Formula & Symmetry & System & measured & Theory & Calculated bandgap energy [eV] \\
\hline
InGa$_3$P$_2$Sb$_2$ & P3m1 & - & - & hybrid DFT (HSE06) & 0.00 \\
Y2Pt3AuAl2 & P3m1 & - & - & DFT-PBEsol & 0.00 \\
GeZr$_2$S$_3$Se$_3$ & P3m1 & -0.75% biaxial strain in the (10-10) plane & - & hybrid DFT (HSE06) & 0.55 \\
In3GaAs4 & P-4m2 & on the lattice of In3GaSb4 & unstrained In0.75Ga0.25As (alloy, F-43m): band gap = 0.57 eV (12 K, band-to-band photoluminescence peak) & hybrid DFT (HSE06) & 0.00 \\
AgGaSTe & I2$_1$2$_1$2$_1$ & - & - & vdW-DF3-opt2 & 0.42 \\
Ba$_2$PtGa intermetallic & R3m & - & - & WC & 0.00 \\
TaNb$_2$Au$_3$ intermetallic & P4/mmm & on the lattice of TaNb2Rh3 & - & HISS & 0.00 \\
TiPd$_3$ intermetallic & I4/mmm & - & - & hybrid DFT (HSE06) & 0.00 \\
delafossite AgAlO2 & R-3m & +3% shear strain between [0001] and [11-20] & unstrained AgAlO2 (3-layer polytype, R-3m): band gap = 3.2 eV (powder, diffuse reflectance) & hybrid DFT (HSE06) & 2.79 \\
LaRu$_2$GeP & I4mm & - & - & TM & 0.00 \\
Sb$_3$O$_4$I & P4/mmm & - & - & hybrid DFT (HSE06) & 1.51 \\
K2PbCl6 & P-3m1 & - & - & hybrid DFT (HSE06) & 2.64 \\
TiNb$_2$Al$_2$ intermetallic & P4/mbm & - & - & hybrid DFT (HSE06) & 0.00 \\
Ca$_2$Zn$_3$CdSe$_2$Te$_4$ & C2 & - & - & hybrid DFT (HSE06) & 1.88 \\
copper thallium aluminum sulfide (Cu$_2$TlAlS$_4$) & I-42m & - & - & PBE0 & 1.66 \\
scandium calcium bismuth oxide (ScCa$_2$BiO$_6$) & R3 & +3.38% shear strain between [0001] and [11-20] & - & M06-SX & 4.38 \\